KBaSnNb3O9 (space group P3m1) | r²SCAN, from the Fermi surface | ⟨ωp⟩: 3.43 eV
F6 Ga2 K1 (space group F-43m, No. 216) | r²SCAN, from the Fermi surface | ⟨ωp⟩: 2.88 eV
Hf1 In1 Zn2 (space group P4/mmm, No. 123) | r²SCAN, from the Fermi surface | ⟨ωp⟩: 5.17 eV
Al4 Pt3 Si4 (space group Ibam, No. 72) | r²SCAN, from the Fermi surface | ⟨ωp⟩: 3.13 eV
Ta2 Tc1 W1 (space group Fm-3m, No. 225) | r²SCAN, from the Fermi surface | ⟨ωp⟩: 6.66 eV
Au4Be2Bi (space group Cmcm) | r²SCAN, from the Fermi surface | ⟨ωp⟩: 5.95 eV
Co1 Ho1 Sn1 (space group Pnma, No. 62) | r²SCAN, from the Fermi surface | ⟨ωp⟩: 1.50 eV
N2 Nb1 Ti1 (space group P6_3/mmc, No. 194) | r²SCAN, from the Fermi surface | ⟨ωp⟩: 3.97 eV; vs lab value: Ti0.5Nb0.5N (alloy, Fm-3m): plasma energy = 8.57 eV (film, ellipsometry)